Al₃P₂As (I4̄m2, No. 119) by PET-OMat-S (machine-learned potential) -> elastic stiffness c44 56.79 GPa, VRH Poisson's ratio 0.259, Vickers hardness HV from an empirical formula 6.686 GPa, vL (polycrystal) 7.005 km s⁻¹, speed of sound (shear waves, polycrystal) 3.994 km s⁻¹, elastic Debye temperature θD 473.7 K
NaCdAs (F4̄3m, No. 216) by DFT-PBEsol -> vL (polycrystal) 3.941 km s⁻¹, speed of sound (shear waves, polycrystal) 2.251 km s⁻¹, elastic Debye temperature θD 261.7 K
ordered BaS₀.₂₅Se₀.₇₅ (Cmmm, No. 65), (100)-plane biaxial strain: +2.4% by DFT-PBEsol -> frequency of the lowest Γ-point optical mode (negative values denote imaginary frequencies) 53.25 cm^-1, mean high-frequency relative permittivity 5.294, direction-averaged n(0) 2.301
InGa₂As₃ (P6₃mc, No. 186) by DFT-PBEsol -> heat of formation -0.24 eV per atom
BaAgZn2Ga (Imm2), at 3 GPa by DFT-PBEsol (remark: without LO-TO splitting) -> top zone-centre optical mode 193 cm^-1
Cu₄TiTe₄ (I4̄2m, No. 121) by DFT-HSE06 -> V/N 24.3 Å^3/atom
BeZnO2 (I-42d) by DFT-PBEsol -> V/N 9.0 Å^3/atom
K2N3I (P4/mbm) by DFT-PBEsol (remark: doubtful) -> hole effective mass mh* harmonically averaged over directions 1.040 m_0
Ga₃Ge (Fm3̄m, No. 225) by PET-OMat-S (machine-learned potential) (remark: without LO-TO splitting) -> top zone-centre optical mode 111 cm^-1
Ta₄GaGeC₂ (P6̄m2, No. 187) by DFT-r2SCAN -> theoretical Eg 0.00 eV
YLuV₂Se₈ (I4̄, No. 82), (001)-plane biaxial strain: +0.75% by DFT-PBEsol -> frequency of the lowest Γ-point optical mode (negative values denote imaginary frequencies) 27.37 cm^-1
magnesium metasilicate post-perovskite, [010] axis strained uniaxially by -1% by DFT-r2SCAN -> V/N 8.0 Å^3/atom; vs experimental value: unstrained MgSiO3 (Pbca): volume = 10.39 Å³/atom (diffraction)